First-principles data

Formula & Space group & Case & Method & Remark & Calculated band gap [eV] & experiment \\
\hline
Sn3ZrO & Pm-3m & - & PBEsol & - & 0.00 & - \\
TaNbI6Br2 & C2 & under uniaxial strain of -0.75% in the [010] direction & MN12-SX & - & 0.97 & - \\
Pb3S2Se & C2/c & - & revM06 & - & 2.08 & - \\
Nb2NiAl3 & P6_3/mmc & (10-10) plane strained biaxially by -1.2% & HSE06 & - & 0.00 & - \\
CFN & I4mm & - & r2SCAN+D3(BJ) & - & 6.43 & - \\
calcium hydride & Fm-3m & (001) plane strained biaxially by -1% & HSE06 & - & 1.03 & - \\
rhombohedral phosphorus & - & (0001) plane strained biaxially by -2% & HSE12s & - & 0.00 & unstrained P (black phosphorus, Cmce): band gap = 0.31 eV (single crystal, direct, bulk) \\
TaTi5Pt2 & P-4m2 & in the TaTi5Fe2 lattice & HSE06 & - & 0.00 & - \\
Mo3S2Te4 & P3m1 & pressure: 1.5 GPa & sX-LDA & - & 0.00 & - \\
rock-salt lead telluride & - & applied [110]–[001] shear of +3.6% & HISS & - & 0.98 & unstrained PbTe (Fm-3m): band gap = 0.3 eV (298 K) \\
Al8N4AsP3 & Cm & +1.5% uniaxial strain along [010] & HSE06 & - & 0.83 & - \\
Ca3Ga3Si2SbO14 & P321 & (0001) plane strained biaxially by +3% & r²SCAN & - & 4.06 & - \\
Y4BiTe3 & Fmmm & - & EV93 & - & 0.00 & - \\
HgSnBi2 & P4_2/mmc & - & HISS & - & 0.00 & - \\
In3AlAs2Sb2 & P-4m2 & - & HSE06 & - & 0.55 & - \\
C5H11NO5 & Cc & at 6 GPa & HSE06+D3 & - & 6.70 & - \\
As2S2Se & R3m & -0.5% biaxial strain in the (0001) plane & r2SCAN+D3(BJ) & - & 0.91 & unstrained As2S2Se (amorphous): optical gap = 2.1 eV \\
HfZrTiSe6 & Cm & in the HfZrTiS6 lattice & r2SCAN+D3(BJ) & - & 0.00 & - \\
fluorite-type tin dioxide & - & - & PBEsol & doubtful: the gap is so narrow that the bands may be crossed or inverted & 0.07 & SnO2 (P42/mnm): band gap = 3.6 eV (0 K) \\
Sc4CSb2 & I4/mmm & - & HSEsol & - & 0.00 & - \\
La3Cu3Sb4 & I-43d & biaxially strained by +1.5% in the (110) plane, cell otherwise fixed & HSE06 & - & 0.51 & - \\
MgPb3Se2Te2 & Cmm2 & - & r2SCANh & - & 1.24 & - \\
Pb5Se4Te & P-3m1 & - & HSE06 & - & 1.23 & - \\
Sn4SSeTe2 & P4/mmm & - & r²SCAN & - & 0.00 & - \\
zinc aluminate spinel & Fd-3m & (111) plane strained biaxially by +2.4% & r²SCAN & - & 4.29 & - \\
ScSeCl7 & P1 & - & HSE06+D3(BJ) & - & 4.18 & - \\
CrCoAl & I4mm & - & r²SCAN & - & 0.00 & - \\
ScIn3S6 & R32 & R32 atomic arrangement with 50% mixed pairs & revTPSS & - & 1.39 & - \\
4H-tin disulfide & - & uniaxial [11-20] strain of +2%, laterally clamped & DD-r2SCANH & - & 2.38 & unstrained SnS2 (4-layer polytype, P63mc): band gap = 2.22 eV (optical absorption) \\
NiAs-type IrSn & P6_3/mmc & - & MS-B86bl & - & 0.00 & - \\
HfRhCoGa & F-43m & +3.6% shear strain between [110] and [001] & PBEsol+DMFT & - & 0.00 & - \\
CoAlCl6 & C2/c & - & HSE06 & - & 3.43 & - \\